Calculated properties

1. MgHgIn (P4mm): DFT (r2SCAN) ΔHf -0.12 eV/atom
2. CsZnAs (P6_3/mmc): r2SCAN+rVV10 ΔHf -0.57 eV/atom
3. lithium hexafluoroaluminate (Li3AlF6) (C2/m): DFT (r2SCAN) ΔHf -3.44 eV/atom; vs observed: Li3AlF6 (C2/c): formation enthalpy -3384 kJ/mol (298 K, NIST-JANAF thermochemical tables)
4. Li4Ru (I4/m): DFT (r2SCAN) ΔHf 0.34 eV/atom
5. Lu2CoGa8 (P4/mmm): DFT (r2SCAN) ΔHf -0.46 eV/atom
6. PdPt2Si6 (I4/mmm): DFT (r2SCAN) ΔHf -0.32 eV/atom
7. SrAg4Cd2 (P4_2/mnm): DFT (r2SCAN) ΔHf -0.16 eV/atom
8. Li6ZnO4 (P4_2/nmc): r2SCAN+rVV10 ΔHf -1.96 eV/atom
9. NdIrSi3 (I4mm): DFT (r2SCAN) ΔHf -0.86 eV/atom
10. Ba2ZrSnO6 (Fm-3m): DFT (r2SCAN) ΔHf -3.06 eV/atom
11. LaRhH3 (Pm-3m): DFT (PBE) ΔHf -0.56 eV/atom
12. CsBa2HfS4Cl (I4/mcm): r2SCAN+rVV10 ΔHf -2.24 eV/atom
13. LaTiSi3 (P6_3/mmc): DFT (r2SCAN) ΔHf -0.72 eV/atom
14. La2MgNi2 (P4/mbm): DFT (r2SCAN) ΔHf -0.25 eV/atom
15. HfAuBe (P-62m): DFT (r2SCAN) ΔHf -0.38 eV/atom
16. BaNi2Ge (P63/mmc): DFT (r2SCAN) ΔHf -0.37 eV/atom